Compound  Space group  Case  Functional  Remark  Result  observed
TlLuTe$_2$  R-3m  -  r2SCAN+rVV10  -  D$_{calc}$ 7.99 g/cc; energy above the convex hull of competing phases -50 meV/atom; cohesion energy 4.14 eV per atom  density 7.73 g/cm³ (α-NaFeO2 type, X-ray density)
LuAlO$_3$  Pnma  -  DFT-r2SCAN  -  E$_f$ -3.61 eV per atom  -
LaSc$_6$S$_8$  R-3  -  DFT-PBE  -  calculated energy band gap 0.00 eV  -
ZnFe$_2$O$_4$  R3m  -  DFT-PBE  -  V/N 10.8 Å³/atom  ZnFe2O4 (Fd-3m): volume 10.74 Å³/atom (diffraction)
NaFeS$_2$  Cm  -  DFT-r2SCAN  -  D$_{calc}$ 2.66 g/cc; energy above the convex hull of competing phases 40 meV/atom; cohesion energy 3.78 eV per atom  -
TlLuSe$_2$  R-3m  -  HSE06+D3  -  calculated smallest direct gap 2.46 eV; calculated SOC-corrected band gap 1.23 eV; D$_{calc}$ 8.36 g/cc; energy above the convex hull of competing phases -81 meV/atom  -
RbNaNiP2  Cmcm  -  DFT-HSE06  -  calculated energy band gap 1.77 eV  -
Sr2BN2I  P-6m2  -  r2SCAN+rVV10  -  E$_f$ -1.50 eV per atom  -
MnC6I2  P-3m1  -  r2SCAN+rVV10  the magnetic order is undecided  maximum local moment m$_{max}$ 4.59 Bohr magnetons; μ$_{0M}$ 0.36 T; abs(P(E$_F$)) 0.0 %; E(lowest non-FM order) − E(FM) 0.0 meV per magnetic atom  -
Cs$_3$KAu$_4$  Pm-3m  -  DFT-PBE  -  V/N 48.7 Å³/atom  -
YCr$_4$Al$_8$  I4/mmm  -  DFT-r2SCAN  -  E$_f$ -0.31 eV per atom  -
ZnBr2  P3121  -  r2SCAN+rVV10  -  E$_f$ -0.98 eV per atom  ZnBr2 (I41/acd): formation enthalpy -328 kJ/mol (298 K)
Ti$_2$Ni$_3$Ga  P-3m1  -  DFT-r2SCAN  -  D$_{calc}$ 7.37 g/cc; energy above the convex hull of competing phases 17 meV/atom; cohesion energy 4.86 eV per atom; total DOS at the Fermi energy 0.43 per eV per atom  -
KBa$_2$MnTe$_4$Br  I4/mcm  -  DFT-PBE  -  D$_{calc}$ 4.69 g/cc; energy above the convex hull of competing phases 143 meV/atom; cohesion energy 3.30 eV per atom  -
LuY$_2$Co  Pnma  -  DFT-PBEsol  -  V/N 23.9 Å³/atom  -
Li$_3$V$_6$O$_{13}$  Cm  -  r2SCAN+U  -  E$_f$ -2.42 eV per atom  -
LuCu$_3$S$_3$  R-3  -  DFT-r2SCAN  -  V/N 17.0 Å³/atom  -
wurtzite LaN  -  -  DFT-r2SCAN  -  net magnetic moment μ 0.00 μB per atom  -
Cs$_2$Li$_2$TiO$_4$  P-1  -  DFT-r2SCAN  -  calculated smallest direct gap 4.83 eV  -
CsTlF$_2$  P2$_1$/m  -  r2SCAN+rVV10  -  V/N 23.3 Å³/atom  -
BaIn$_2$P$_2$  P2$_1$/m  -  DFT-r2SCAN  -  net magnetic moment μ 0.00 μB per atom  -
VF$_3$  P6/mmm  -  r2SCAN+U  -  V/N 15.7 Å³/atom  VF3 (R-3c): volume 12.95 Å³/atom (diffraction)
Mn5SbTe8  P3m1  -  r2SCAN+rVV10  -  E$_f$ -0.41 eV per atom  -
cryolite-type Na$_3$TiF$_6$  -  -  r2SCAN+U  -  V/N 12.6 Å³/atom  -
Rb$_4$NiO$_3$  Cc  -  DFT-r2SCAN  -  net magnetic moment μ 0.25 μB per atom  -
LuCdF$_5$  P6$_3$/mmc  -  DFT-PBE  -  calculated smallest direct gap 3.79 eV  -
CsAgF$_4$  C2/m  -  DFT-r2SCAN  -  V/N 22.3 Å³/atom  -
Na$_2$CoCl$_4$  Fd-3m  -  r2SCAN+U  -  E$_f$ -1.63 eV per atom  -
Mg$_2$ZnN$_2$  P3m1  -  DFT-r2SCAN  -  D$_{calc}$ 4.16 g/cc; energy above the convex hull of competing phases 39 meV/atom; cohesion energy 3.48 eV per atom  -
La$_2$Co$_2$O$_5$  Ima2  -  a test of r2SCAN's magnetic order (no splitting calculated)  -  mean AM spin splitting at the HSE06 level 0.000 eV  -
Sc$_3$BC$_4$  C2/m  no spin  DFT-r2SCAN  -  calculated energy band gap 0.00 eV  -
BeTiN2  I-42d  -  r2SCANh  -  calculated energy band gap 3.00 eV  -